Simulation summary

We ran HSE06@PBE on ZrSnS4 (P-3m1) and found that its calculated smallest valence-to-conduction band gap at the same k-point is 2.597 eV.

We ran DFT (LDA) on zirconium ditelluride (P-3m1) (at 2 GPa) and found that its volume is 26 Å^3/atom.

When AuCu9Sn2 (P3m1) is calculated with SevenNet-l3i5 (machine-learned potential), the C44 is 19.19 GPa.

When Ni2Co3Si10 (I4/mmm) is calculated with SCAN (remark: doubtful: it includes the strain energy of another functional's geometry), the ΔEf is -0.4 eV per atom.

We ran HSE06@PBE on GeSi2N4 (Pm) and found that its calculated energy gap is 5.4 eV.

When MnRuCo2Sn2 (P-3m1) (on the lattice of MnRuCo2Ge2) is calculated with DFT-PBE, the net magnetic moment μ is 0.8 Bohr magnetons per atom.

When Bi2SnHg (R3m) is calculated with PET-OMat-S (machine-learned potential), the volume is 41 Å^3/atom.

We ran AM05 on ordered Na0.5Li0.5TaO3 (R3) (remark: doubtful: it includes the strain energy of another functional's geometry) and found that its ΔEf is -2.7 eV per atom.

We ran DFT (r2SCAN) on marcasite-type RuSb2 (Pnnm) and found that its volume is 21 Å^3/atom. In experiments on it, the volume is 21.05 Å³/atom (diffraction).

We ran MACE-MPA-0 (machine-learned potential) on Hf3TiC3N (R3m) (-0.5% biaxial strain in the (0001) plane) and found that its elastic strain energy is 1.136 meV/atom and its half-trace of the in-plane stress tensor (compression negative) is -3.083 GPa.

When alpha-selenium monobromide (at 4 GPa) is calculated with rev-vdW-DF2, the volume is 24 Å^3/atom. As measured, SeBr (Aea2) at ambient pressure has a volume of 31.48 Å³/atom (diffraction).

When CdSb2 (Pna2_1) is calculated with PET-MAD-S 1.6 (machine-learned potential), the minimum optical phonon frequency ω_min at the Γ point (imaginary modes negative) is 28.62 cm^-1.

We ran SevenNet-0 (machine-learned potential) on MoTi4CN4 (Imm2) and found that its ΔEf is -1.3 eV per atom.

When barium aluminum tantalate (P4/mmm) (-1% biaxial strain in the (001) plane) is calculated with HSE06@PBE, the calculated smallest valence-to-conduction band gap at the same k-point is 3.211 eV.

We ran DFT-PBEsol on MgS (P63mc) (at 4.5 GPa) and found that its a is 3.915 angstrom, its c is 25.41 angstrom, its crystal density is 2.221 g/cm3, its average nearest-neighbour interatomic distance is 2.391 angstrom, its shortest Mg–neighbor distance in the first coordination shell is 2.388 angstrom and its largest Mg–ligand distance in the first coordination shell is 2.396 angstrom. In experiments on MgS (Fm-3m) at ambient pressure, the density is 2.68 g/cm³ (pycnometry).

We ran DFT-PBEsol on GaMnS2I (P2/m) and found that its volume is 23 Å^3/atom.

We ran DFT (r2SCAN) on TaNbC (P3m1) (+3% biaxial strain in the (11-20) plane) and found that its density of states at the Fermi level is 0.216 states/eV per atom.

We ran DFT-PBEsol on TiCu (Pm-3m) (on the lattice of CuZr) (remark: doubtful) and found that its net magnetic moment μ is 0.5 Bohr magnetons per atom.

When NiHfSi (F-43m) is calculated with WC, the calculated energy gap is 0.7 eV.

We ran PBE0 on NbCrPbBaO6 (F-43m) and found that its net magnetic moment μ is 0.3 Bohr magnetons per atom.

We ran DFT-PBE on niobium phosphide (F-43m) and found that its ΔEf is -0.1 eV per atom.

We ran DFT-PBE on rubidium bromide (Fm-3m) (on the lattice of RbI) (remark: without LO-TO splitting) and found that its ω_max(Γ) is 38 cm^-1. Measurements on unstrained RbBr (NaCl type, Fm-3m) find a zone-centre TO phonon of 92.5 cm⁻¹ (infrared absorption).

When NiMnAl2 (P4/mmm) (-4.5% biaxial strain in the (100) plane) is calculated with DFT (r2SCAN), the net magnetic moment μ is 0.7 Bohr magnetons per atom. Measurements on unstrained Ni0.5Mn0.5Al (alloy, Pm-3m) find a saturation moment per atom of 0.385 μB (4 K, vibrating sample magnetometry).

We ran DFT-PBE on ordered Co2Hf0.5Zr0.5Si2 (C2/m) (+0.75% biaxial strain in the (100) plane) and found that its volume is 14 Å^3/atom.